* NiCo2Te6 (C2/m): DFT-r2SCAN computed band-gap energy 0.0 eV
* K3Nb4W18Bi4 (P4/mmm): r2SCAN+rVV10 Wulff-shape surface energy Σγ_hkl A<sub>hkl</sub>/ΣA_hkl 0.46 J m-2, area fraction of the dominant facet family in the Wulff shape 83 %, degree of flatness of the equilibrium particle shape 8.95, elongation of the equilibrium crystal habit 1, ECS sphericity 0.46
* GaSiCN (P3m1): G0W0 with spin-orbit coupling computed band-gap energy 4.4 eV
* CaGeO3 perovskite (Pnma), (210) surface: DFT-r2SCAN surface energy γ 1.3 J m-2
* La-Cu-Au compound La<sub>2</sub>CuAu<sub>3</sub> (Imm2): DFT-r2SCAN theoretical density 10.97 g/cc, energy relative to competing phases -1 meV per atom, cohesive energy E<sub>c</sub> 4.42 eV atom⁻¹, Fermi-level density of states 0.63 per eV per atom
* CdBrCl (Pnma): r2SCAN+rVV10 m<sub>e</sub>* 0.32 m_e
* RbLiAl8V2O18 (P-3m1): DFT-r2SCAN E<sub>f</sub> -3.0 eV atom⁻¹
* Ti<sub>3</sub>BO (Cmcm), (130)-oriented surface: DFT-r2SCAN work function φ 3.8 eV
* neodymium tantalate (P2): DFT-r2SCAN volume per atom 14 Å³/atom [measured: NdTaO4 (C2/c): volume = 13.06 Å³/atom (diffraction)]
* Co-Ir compound Co<sub>19</sub>Ir<sub>5</sub> (P-3m1): DFT-r2SCAN shear modulus 109 GPa, modulus of elasticity 281 GPa
* Ca6Zr7Ti(BO3)14 (R-3): DFT-r2SCAN theoretical density 3.71 g/cc, energy relative to competing phases 34 meV per atom, cohesive energy E<sub>c</sub> 6.88 eV atom⁻¹
* Mg-Ni-Pt-Zn compound MgNiPt<sub>4</sub>Zn<sub>4</sub> (P4/m): DFT-r2SCAN shear modulus 69 GPa, modulus of elasticity 182 GPa